1. WMo2Si6 (C222): PET-OMAD-S+D3(BJ) (machine-learned potential) formation enthalpy -0.64 eV atom⁻¹
2. tin carbide (P6_3/mmc, #194), at the lattice parameters of TiC: MACE-MPA-0 (machine-learned potential) elastic modulus C11 604.9 GPa, elastic modulus C12 619.9 GPa, elastic modulus C13 303.1 GPa, elastic modulus C33 714.6 GPa, elastic modulus C44 60.58 GPa
3. cubic cadmium sulphide (F-43m, #216): HSE06 hybrid DFT calculated minimum direct band gap 2.213 eV; vs experimental value: band gap = 2.42 eV (sphalerite, 298 K)
4. PbSbAsO6 (P-31c), -1.2% biaxial strain in the (0001) plane: MACE-MPA-0 (machine-learned potential) strain-induced change in total energy 3.641 meV atom⁻¹, average of the two in-plane principal stresses (tension taken as positive) -3.430 GPa
5. AlB3N4 (Imm2, #44): PBE+D3(BJ) calculated band-gap energy 2.27 eV
6. trigonal selenium (P3_121, #152), -1% [11-20] uniaxial strain: MACE-MPA-0+D3(BJ) (machine-learned potential) strain-induced change in total energy 0.114 meV atom⁻¹, tension-positive uniaxial stress -0.128 GPa
7. thortveitite-type manganese(II) pyrophosphate, ε_biax = -0.5% in the (100) plane: DFT (PBE) maximum spin magnetic moment on a single atom 4.507 μ_B
8. TmEuPd2Ge4 (Immm, #71): PBE+U a-axis lattice constant 4.440 angstrom, unit-cell edge length b 8.909 angstrom, c-axis length 16.43 angstrom
9. SnSi4C3Ge2 (I-4m2): SCAN V/N 15.2 Å3/atom
10. GeSnO2 (P4mm): r²SCAN+rVV10 V/N 15.3 Å3/atom
11. Ca2CuAsO4 (P4/mmm, #123): DFT (PBE) V/N 13.0 Å3/atom
12. zinc-blende SiGe (F-43m): MACE-MPA-0 (machine-learned potential) V/N 21.7 Å3/atom
13. L10 MnGa: DFT (PBE) DOS near EF (about ±0.2 eV) 0.476 states/eV per atom, average electron speed at the Fermi level 5.171 10⁵ m/s, spin polarization near the Fermi level -27.69 %, maximum spin magnetic moment on a single atom 2.533 μ_B
14. silicon: r2SCAN meta-GGA ν (Hill average) 0.214, empirical Vickers hardness estimate 10.35 GPa, longitudinal sound velocity vl (polycrystalline) 9.026 km s⁻¹, transverse wave speed cT in a polycrystalline solid 5.446 km s⁻¹, elastic Debye temperature θD 658.5 K; vs experimental value: Poisson's ratio = 0.23 (polycrystal), Knoop hardness = 1150 kgf/mm² (cubic, 298 K), longitudinal speed of sound = 9.04 km/s, transverse speed of sound = 5.39 km/s (single crystal), Debye temperature = 625 K (diamond type)
15. CoNiGe2 (Pmn2_1, #31), ε_biax = +2% in the (001) plane: PET-OMAD-S (machine-learned potential) V/N 13.0 Å3/atom
16. Zn5HgS6 (P3m1): Stillinger-Weber (force field) softest optical mode frequency at q = 0 (negative if unstable) 32.79 1/cm
17. TaV2MoCN3 (P3m1), +1.2% biaxial strain in the (0001) plane: DFT (PBE) a-axis lattice constant 2.883 angstrom, c-axis length 11.04 angstrom, ρ 9.046 g/cm3, mean nearest-neighbour distance 2.132 angstrom, shortest bond length from Mo to its first coordination sphere 2.178 angstrom, longest Mo–X distance (X = first-shell neighbor) 2.210 angstrom
18. AlB2N3 (Amm2, #38): DFT-LDA (remark: doubtful: it includes the strain energy of another functional's geometry) formation enthalpy -1.23 eV atom⁻¹
19. HfCoSi (F-43m), -2.25% biaxial strain in the (110) plane: DFT (PBEsol) V/N 15.3 Å3/atom
20. TiMo2WTe8 (Pmm2, #25), ε_biax = +1.5% in the (010) plane: rev-vdW-DF2 a-axis lattice constant 3.621 angstrom, unit-cell edge length b 13.66 angstrom, c-axis length 6.314 angstrom, ρ 7.677 g/cm3, mean nearest-neighbour distance 2.748 angstrom, shortest bond length from W to its first coordination sphere 2.747 angstrom
21. Mg3SeTe2 (Imm2, #44), +1.5% [100] uniaxial strain: DFT (PBEsol) a-axis lattice constant 4.507 angstrom, unit-cell edge length b 13.33 angstrom, c-axis length 6.173 angstrom, ρ 3.646 g/cm3, mean nearest-neighbour distance 2.651 angstrom, shortest bond length from Mg to its first coordination sphere 2.577 angstrom
22. rhombohedral BaTiO3 (R3m), -3% biaxial strain in the (0001) plane: PET-OMAD-S (machine-learned potential) V/N 12.2 Å3/atom; vs experimental value: unstrained BaTiO3 (R3m): volume = 12.85 Å³/atom (diffraction)
23. LaYTaNbO8 (P2, #3): r2SCAN meta-GGA V/N 13.0 Å3/atom
24. CaCu5-type LaCu5 (P6/mmm, #191): DFT (PBEsol) V/N 15.1 Å3/atom